First-principles data

A Sb-for-Ta substitution (Sb(Ta)) in B-Ta2O5 (1 in 8) was studied in hybrid DFT (HSE06), where its computed largest energy gap near the Fermi level equals 4.578 eV and its computed occupied-unoccupied gap equals 4.578 eV. When undoped Ta2O5 (phase not stated) is measured, the band gap is 4.0 eV (approximate).
A Mn-for-In substitution (Mn(In)) in In1 Nb1 O4 (P2/c, monoclinic) (1 in 4) was studied in hybrid DFT (HSE06) (remark: doubtful), where its computed largest energy gap near the Fermi level equals 2.342 eV.
Ba substituting for Na in Rb2Na2ThO4 (C2/m) (1 in 6) was studied in mBEEF, where its computed largest energy gap near the Fermi level equals 1.928 eV and its computed occupied-unoccupied gap equals 0.000 eV.
Within hybrid DFT (HSE06), Er substituting for V in scheelite-type LuVO4 (I41/a) (1 in 8) (remark: doubtful) is found to have a computed largest energy gap near the Fermi level of 2.673 eV. Measurements on undoped LuVO4 (I41/amd) find a band gap of 3.8 eV (single crystal).
Within hybrid DFT (HSE06), an O-for-S substitution (O(S)) in Be1 Na2 S2 (C2/c, monoclinic) (1 in 12) is found to have a computed largest energy gap near the Fermi level of 4.245 eV and a computed occupied-unoccupied gap of 4.245 eV.
Within RS-DDH, Al2 Ga3 N4 P1 (Cm, monoclinic) is found to have a computed largest energy gap near the Fermi level of 1.459 eV and a computed occupied-unoccupied gap of 1.459 eV.
As1 Cs1 H1 (C2/m, monoclinic) was studied in r2SCAN+D3(BJ)-ATM, where its computed largest energy gap near the Fermi level equals 0.907 eV and its computed occupied-unoccupied gap equals 0.907 eV.
Mn1 N4 P1 Zn2 (Fmm2, orthorhombic) was studied in hybrid DFT (HSE06), where its computed largest energy gap near the Fermi level equals 1.298 eV, its computed occupied-unoccupied gap equals 1.131 eV and its largest single-site spin moment (m_max) equals 3.561 μ_B.
A Ta-for-vanadium substitution (Ta(V)) in Mg3 O4 V1 (Cmmm, orthorhombic) (1 in 4) was studied in RS-DDH, where its computed largest energy gap near the Fermi level equals 1.449 eV, its computed occupied-unoccupied gap equals 1.449 eV, its net spin magnetic moment per cell equals 0.000 μ_B and its largest single-site spin moment (m_max) equals 2.352 μ_B.
Within DD-r2SCANH, a Br-for-S substitution (Br(S)) in ordered BaS0.25Se0.75 (Pmmm, orthorhombic) (1 in 4) is found to have a computed largest energy gap near the Fermi level of 2.783 eV, a net spin magnetic moment per cell of 1 μ_B and a largest single-site spin moment (m_max) of 0.007 μ_B.
A Se-for-Ge substitution (Se(Ge)) in Ge1 O5 Y2 (C2/c, monoclinic) (1 in 4) was studied in hybrid DFT (HSE06), where its computed largest energy gap near the Fermi level equals 4.880 eV and its computed occupied-unoccupied gap equals 4.880 eV.
A Hg-for-Zn substitution (Hg(Zn)) (site 3 of 3) in Cd3 S4 Te2 Zn3 (P3m1, trigonal) (1 in 12) was studied in hybrid DFT (HSE06), where its computed largest energy gap near the Fermi level equals 1.050 eV and its computed occupied-unoccupied gap equals 1.050 eV.
An As-for-Te substitution (As(Te)) (site 2 of 3) in ordered Mg0.5Cd0.5Se0.25Te0.75 (C2, monoclinic) (1 in 12) was studied in r2SCAN+D3(BJ)-ATM, where its computed largest energy gap near the Fermi level equals 1.220 eV and its computed occupied-unoccupied gap equals 0.224 eV.
Within hybrid DFT (HSE06), CaB2SnO6 (R-3) is found to have a computed largest energy gap near the Fermi level of 5.881 eV and a computed occupied-unoccupied gap of 5.881 eV.
monoclinic ZnMoO4 was studied in DD-RSH-CAM, where its computed largest energy gap near the Fermi level equals 4.427 eV and its computed occupied-unoccupied gap equals 4.427 eV. In the lab, ZnMoO4 (P2/c) shows a band gap of 3.22 eV (wolframite).
Within HISS, a Fe-for-Al substitution (Fe(Al)) (site 2 of 2) in grossite CaAl4O7 (1 in 16) is found to have a computed largest energy gap near the Fermi level of 5.727 eV, a computed occupied-unoccupied gap of 5.727 eV, a net spin magnetic moment per cell of 5 μ_B and a largest single-site spin moment (m_max) of 4.017 μ_B.
Within evGW0@r2SCAN, a Si-for-W substitution (Si(W)) (site 2 of 2) in gamma-WO3 (1 in 8) (remark: doubtful: the k-mesh, or the interpolation on it, may be too coarse) is found to have a computed largest energy gap near the Fermi level of 1.584 eV and a computed occupied-unoccupied gap of 1.584 eV. When undoped WO3 (P21/c) is measured, the band gap is 2.7 eV.
Within hybrid DFT (HSE06), a Ni-for-Li substitution (Ni(Li)) (site 2 of 2) in wurtz-kesterite Li2CoSnS4 (1 in 8) is found to have a computed largest energy gap near the Fermi level of 1.806 eV, a computed occupied-unoccupied gap of 1.806 eV, a net spin magnetic moment per cell of 13 μ_B and a largest single-site spin moment (m_max) of 2.588 μ_B. Experimentally, undoped Li2CoSnS4 (monoclinic, Pc) has a band gap of 2.42 eV.
Within DD-RSH-CAM, Co substituting for Fe in K3NaFe2O8 (P-3m1) (1 in 6) (remark: doubtful: the run may have ended in a false, metastable or unconverged electronic or spin state) is found to have a computed largest energy gap near the Fermi level of 2.383 eV, a computed occupied-unoccupied gap of 0.000 eV and a net spin magnetic moment per cell of 11 μ_B.
Within BLYP, a neutral native O interstitial (O(i)) in La2 Li1 O6 Ru1 (P21/c, monoclinic) (40-atom cell) (remark: not the ground state) is found to have a computed largest energy gap near the Fermi level of 0.337 eV and a computed occupied-unoccupied gap of 0.337 eV.
An I-for-Se substitution (I(Se)) (4-fold site) in La1 Se2 (C2/m, monoclinic) (1 in 20) was studied in DFT (r2SCAN), where its computed largest energy gap near the Fermi level equals 0.823 eV and its computed occupied-unoccupied gap equals 0.000 eV. In the lab, La1 Se2 (P21/c) shows a band gap of 1.06 eV (film, optical transmission).
Bi1 Ga1 Pt2 Zr2 (I-42d, tetragonal) was studied in RS-DDH, where its computed largest energy gap near the Fermi level equals 1.135 eV and its computed occupied-unoccupied gap equals 1.135 eV.
A neutral As vacancy (site 1 of 3) in Ga5AlAs6 (P31m) (36-atom cell) was studied in r2SCAN+rVV10, where its computed largest energy gap near the Fermi level equals 0.495 eV and its computed occupied-unoccupied gap equals 0.000 eV.
An Au-for-Mg substitution (Au(Mg)) in Br4 Li2 Mg1 (Cmmm, orthorhombic) (1 in 8) was studied in DD-RSH-CAM, where its computed largest energy gap near the Fermi level equals 3.110 eV, its computed occupied-unoccupied gap equals 2.845 eV, its net spin magnetic moment per cell equals 1 μ_B and its largest single-site spin moment (m_max) equals 0.446 μ_B.